DFT results

compound, space group, system, functional, remark, result, experiment
Tl₂Zn₃S₄, Ibam, -, DD-r2SCANH with spin-orbit coupling, -, computed E_gap 2.39 eV, -
YCuZn₂Te₄, R3m, -, r2SCAN+rVV10, -, net magnetic moment μ 0.00 μ_B/atom, -
(110)-oriented RbMnZrF₇ surface, Cmcm, -, r2SCAN+U+rVV10, -, surface energy per unit area 0.54 J/m², -
Mg₂Hf₂Te₄IBr₃, P3m1, -, r2SCAN+rVV10, -, enthalpy of formation -1.27 eV/atom, -
CaAgI₃, C2/c, -, "Meep, on r2SCAN with the gap of HSE06", -, extinction ratio of the wire-grid polariser at a wavelength of 193 nm 45.3 dB; WGP transmittance at 193 nm 28 %, -
(101̄1)-oriented Cu₂Mg₅Cd₃I₁₈ surface, P321, -, r2SCAN+rVV10, perhaps lowered by a distortion, surface energy per unit area 0.17 J/m², -
LaO(O3), Pmn21, -, r2SCAN+rVV10, -, wavenumber of the softest optical phonon 87 cm-1, -
wolframite-type MgWO4, P2/c, -, r2SCAN, -, average volume per atom 10.9 Å³ per atom, volume 11.00 Å³/atom (diffraction)
AgCuVO₄, Pnma, -, r2SCAN+U, -, shear modulus G 33 GPa; Young's modulus 90 GPa, -
LaZn₂PN₄, I4̄2m, -, HSE06, -, computed E_gap 3.21 eV, -
ErGaO3, Pnma, -, HSE06, 4f levels left out, computed E_gap 5.82 eV, -
AlSiP3, Pnma, -, r2SCAN+rVV10, -, average volume per atom 18.4 Å³ per atom, volume 17.61 Å³/atom (diffraction)
perovskite MnVO₃, -, -, derived from displacements and Berry phases for the dielectric response (r2SCAN+U), -, average polar-mode frequency ⟨ω⟩ 129 cm-1, -
PbGa₂O₅, P2₁/c, "wavelength: 355, thickness: 2000, diameter: 80, bias: 5, gap: HSE06, bands: semilocal", "a photodiode's simulation (drift-diffusion, with HSE06's gap and AMSET on r2SCAN's bands)", -, photodiode 3 dB bandwidth 7.05 GHz; photodiode quantum efficiency (QE) at 355 nm 100 %; product of 3 dB bandwidth and QE 7.05 GHz; saturation photocurrent density 648.3 A/cm², -
CsAlTiO4, Pna21, gap: G0W0, G0W0@r2SCAN, -, computed G0W0 direct quasiparticle gap 7.57 eV, -
hexagonal diamond Si, P6₃/mmc, carriers: holes, "PBEsol, with HSE06's band energies", -, acoustic scattering fraction of the p-type resistivity ρac/ρ (nearest 5%) 35 %; hole DOS effective mass from the HSE06 band structure 0.45 m_0, -
GaGe₂Si₄As, I4̄2m, -, r2SCAN, -, shear modulus G 60 GPa; Young's modulus 144 GPa, -
Li₂MgThS₄, I4̄2m, -, r2SCAN, -, computed min. direct gap 2.63 eV, -
(010)-oriented Al₃Ge₁₀P₃ surface, Pmm2, -, r2SCAN+rVV10, -, ionization potential (IP) 4.64 eV, -
Mn₄FeGe₃N₈, P4̄, -, r2SCAN, -, average volume per atom 11.6 Å³ per atom, -
OsBeGe, I4mm, -, r2SCAN, -, net magnetic moment μ 0.00 μ_B/atom, -
ScSbSe3, R3m, -, r2SCAN+rVV10, -, "phononic thermal conductivity κph parallel to the crystallographic a axis at 300 K from the BTE at the r2SCAN level 3.93 W m⁻¹ K⁻¹; lattice thermal conductivity along the b axis at 300 K (BTE, r2SCAN) 3.93 W m⁻¹ K⁻¹; lattice thermal conductivity along the c axis at 300 K (BTE, r2SCAN) 1.35 W m⁻¹ K⁻¹; phonon MFP at 50% of cumulative κL at 300 K from the Boltzmann transport equation with r2SCAN 40.7 nm; Tr(κL)/3 of the isotopically pure material at 300 K (BTE, r2SCAN functional) 3.09 W m⁻¹ K⁻¹; τ_4ph⁻¹/τ_tot⁻¹ for heat-carrying modes (r2SCAN-BTE, T = 300 K) 5.9 %", -
LaCuSi₂, Cmcm, -, anisotropic Eliashberg theory in r2SCAN, -, superconducting transition temperature from anisotropic Eliashberg theory with the r2SCAN functional 0.4 K, -
Mg₃GeSe₄, P4/nmm, -, r2SCAN+rVV10, -, net magnetic moment μ 0.00 μ_B/atom, -
(331)-oriented BiGaO₄ surface, Cmmm, -, r2SCAN, -, E_vac − EF 6.16 eV, -
CdMnO₂, R3̄m, -, r2SCAN+U, -, enthalpy of formation -1.63 eV/atom, -
LiFeO₂, R3̄m, temperature: 300, "Boltzmann equation in PET-OMat, on a structure that the potential relaxed and DFT didn't", -, "relative coherence contribution to the lattice thermal conductivity at 300 K (BTE, machine-learned potential) 5.96 %; 4ph share of the total scattering rate of heat-carrying phonons at 300 K (phonon BTE with an ML potential) 15.9 %; phonon mean free path at which the normalized cumulative κL reaches 0.5 (BTE with an MLFF, T = 300 K) 10.9 nm; κL along a at 300 K (MLIP, BTE) 8.19 W m⁻¹ K⁻¹; lattice contribution to the thermal conductivity along b at 300 K (Boltzmann transport, ML interatomic potential) 8.19 W m⁻¹ K⁻¹; lattice thermal conductivity along the c axis at 300 K (BTE, MLIP) 3.64 W m⁻¹ K⁻¹", -
KInHf₂N₄, R3̄m, -, HSE06, -, net magnetic moment μ 0.00 μ_B/atom, -
Mn2FeO3, C2/m, -, r2SCAN+U, -, B0 160 GPa, -
LiTaRe₄, F4̄3m, -, "a learned potential, on a structure that the potential relaxed and DFT didn't", -, "MLIP-relaxed volume (no DFT relaxation) 16.02 Å³ per atom; energy of formation ΔEf from a machine-learned interatomic potential at the geometry optimized with that potential rather than DFT 0.193 eV/atom; ΔE_MLIP vs. competing phases (MLIP-relaxed, not DFT-relaxed) 348 meV atom⁻¹", -
ErWB₄, Pbam, temperature: 300, HSE06, -, "κph at 300 K along the most thermally conductive direction, from the BTE at the HSE06 level 46.31 W m⁻¹ K⁻¹; isotopically pure mean κL at 300 K (HSE06, BTE) 44.53 W m⁻¹ K⁻¹; proportion of heat-carrying phonon scattering due to 4-phonon interactions at 300 K (Peierls-Boltzmann equation, HSE06 hybrid functional) 2.3 %; phonon mean free path at 50% cumulative lattice thermal conductivity at 300 K (BTE, HSE06) 271.6 nm; lattice thermal conductivity along the a axis at 300 K from the Boltzmann transport equation with HSE06 40.09 W m⁻¹ K⁻¹; κ_lat along the b axis at 300 K from the phonon Boltzmann equation in HSE06 34.62 W m⁻¹ K⁻¹", -
Hf₆NbN₇, R3̄, -, r2SCAN, -, electron-phonon resistivity at 300 K 39.9 μΩ-cm, -